Calculated properties

Task: estimate the Slack's formula on r2SCAN's elastic constants result for HfO2 (space group Pbca).
Answer: lattice thermal conductivity at 300 K by Slack's formula 7.0 W/(m K)
Experimentally, HfO2 (monoclinic, P21/c) has a thermal conductivity of 1.67 W/(m K) (311 K).

Task: estimate the DFT (r2SCAN) result for zirconium oxide (space group Pca2_1).
Answer: highest vibration at Γ, without the longitudinal shift 724 cm⁻¹, scattering efficiency of the strongest Raman line between 120 and 400 cm⁻¹ 151.9 10⁻⁹ per cm and steradian, share of the strongest Raman line between 120 and 400 cm⁻¹ in the spectrum's area 16 % and scattering efficiency of all the Raman lines between 120 and 400 cm⁻¹, longitudinal ones aside 635.6 10⁻⁹ per cm and steradian
In experiments on ZrO2 (monoclinic, P21/c), the highest zone-centre phonon is 753 cm⁻¹ (powder, Raman spectroscopy).

Task: estimate the r2SCAN+rVV10 result for As4 Be1 Cd1 Sn2 (space group I-42m).
Answer: lattice thermal conductivity in its best direction at 300 K by the Boltzmann equation in r2SCAN 14.93 W/(m K)

Q: What does DFT (r2SCAN) give for Fe1 Mn1 Ni6 (space group P4/mmm)?
A: The volume is 11.0 Å³/atom.

Task: estimate the r2SCAN+rVV10 result for Ga1 In1 K2 Sn4 (space group P2_1).
Answer: volume 30.0 Å³/atom

Q: What does hybrid DFT (HSE06) give for manganese silicon nitride (space group Pna2_1)?
A: The computed band gap is 3.87 eV.
In the lab, it shows a band gap of 3.5 eV (powder, diffuse reflectance).

Q: What does strained cells' stresses (r2SCAN) give for Ag2 Ge1 Hg1 S4 (space group I-42m) (temperature: 900, bands: hse06, carriers: holes, doping: 19)?
A: The longitudinal modulus, as AMSET was given it is 82 GPa.

Q: What does r2SCAN+rVV10 give for ZnIn2SnN4 (space group I-4)?
A: The volume is 14.4 Å³/atom.

Q: What does DFT (r2SCAN) give for Al6 Co1 Si2 (space group P-62m)?
A: The shear modulus is 69 GPa and the Young's modulus is 169 GPa.

Task: estimate the r2SCAN with the coupling to phonons result for C2 Nb1 Sc2 Se1 (space group P-3m1) (spin-orbit: if heavy).
Answer: Sommerfeld coefficient γ in r2SCAN, with any correction for spin-orbit coupling 4.36 mJ/(mol K²)

Task: estimate the DFT (r2SCAN) result for Li2 Pd1 Pt1 (space group P-6m2).
Answer: bulk modulus 106 GPa

Q: What does r2SCAN+rVV10 give for Cd1 Hg2 S3 Se1 Zn1 (space group P1)?
A: The bulk modulus is 64 GPa.

Q: What does DFT (r2SCAN) give for Be1 Ge1 N2 (space group P-4m2) (temperature: 300)?
A: The lattice thermal conductivity along c at 300 K by the Boltzmann equation in r2SCAN is 67.30 W/(m K).

Q: What does DFT (r2SCAN) give for B2 Cu2 S1 Se3(101) surface (space group C2)?
A: The surface energy is 0.38 J/m2.

Task: estimate the r2SCAN+rVV10 result for AuS (space group P21/c).
Answer: bulk modulus 57 GPa

Q: What does Boltzmann equation in PET-OMat, on a structure that the potential relaxed and DFT didn't give for Mg1 Ni1 O2 (space group R3) (temperature: 300)?
A: The mean lattice thermal conductivity at 300 K by the Boltzmann equation in a learned potential is 13.13 W/(m K), the lattice thermal conductivity in its best direction at 300 K by the Boltzmann equation in a learned potential is 14.01 W/(m K), the lattice thermal conductivity in its worst direction at 300 K by the Boltzmann equation in a learned potential is 12.69 W/(m K), the ratio of the best direction's lattice thermal conductivity to the worst's at 300 K by the Boltzmann equation in a learned potential is 1.10, the mean lattice thermal conductivity with one isotope of each element at 300 K by the Boltzmann equation in a learned potential is 13.23 W/(m K) and the mean width of the phonons, as a share of their frequency, at 300 K by the Boltzmann equation in a learned potential is 1.37 %.